Computed values

(010)-oriented CsNC surface (No. 38), 17.2 Å thick film
functional: hybrid DFT (HSE06)
calculated minimum direct band gap: 6.190 eV

Pb2SnSe2Te (Imm2), (010) surface, 12.4 Å film
functional: HSE06@PBE
calculated minimum direct band gap: 0.958 eV

2H-MoTe<sub>2</sub>, 2D sheet, 1 ML
functional: rev-vdW-DF2
calculated minimum direct band gap: 1.038 eV
lab value: MoTe2 (P63/mmc): smallest direct gap 1.06 eV (roughly, as the A exciton's energy, at an unstated temperature, by spectroscopic ellipsometry, on exfoliated multilayer flakes)

(100)-oriented AlGa<sub>2</sub>Sb<sub>3</sub> surface (No. 119), 4.4 Å thick film
functional: HSE06@PBE
calculated minimum direct band gap: 1.586 eV

(010)-oriented In<sub>3</sub>P<sub>2</sub>As surface (No. 44), 18.9 Å thick film
functional: DFT (LDA)
calculated minimum direct band gap: 0.516 eV

wurtzite MgSe
functional: HSE06@PBE
calculated minimum direct band gap: 3.549 eV
lab value: MgSe (zinc blende, F-43m): band gap 4.05 eV (300 K)

ZnCd<sub>2</sub>Te<sub>3</sub> (No. 156)
functional: PBE+D3(BJ)
calculated minimum direct band gap: 0.783 eV

MoO<sub>3</sub>-II, 2D sheet, 2 monolayers
functional: vdW-DF-C09
calculated minimum direct band gap: 2.707 eV
lab value: MoO3 (orthorhombic alpha-MoO3, Pnma): smallest direct gap 3.2 eV (nanostructure, diffuse reflectance spectroscopy)

SiO2 (P21)
functional: DFT-PBE
calculated minimum direct band gap: 5.492 eV
lab value: SiO2 (P42/mnm): optical gap 8.75 eV (single crystal, 290 K, optical absorption threshold)

(010)-oriented PdPtSe<sub>4</sub> surface (No. 14), 5.9 Å thick film
functional: HSE06@PBE
calculated minimum direct band gap: 1.707 eV

Sn<sub>3</sub>Ge<sub>5</sub>S<sub>4</sub>Se<sub>4</sub> (No. 6), 2D sheet, 2 monolayers
functional: PBE0@PBE
calculated minimum direct band gap: 1.889 eV

2H-SnS2 (P-3m1)
functional: DFT (LDA)
calculated minimum direct band gap: 1.619 eV
lab value: smallest direct gap 2.88 eV (CdI2 type (C6), direct transition, optical absorption)